{"formula": "orthorhombic Hg₂GeTe₄", "sg": "Fmm2", "xc": "DFT (PBEsol)", "directionally averaged hole effective mass (harmonic mean) [m_0]": 0.091, "experiment": "Hg2GeTe4 (I-4): hole mass = 0.21 m_e (polycrystal, 323 K, density-of-states mass from Seebeck and Hall data)"}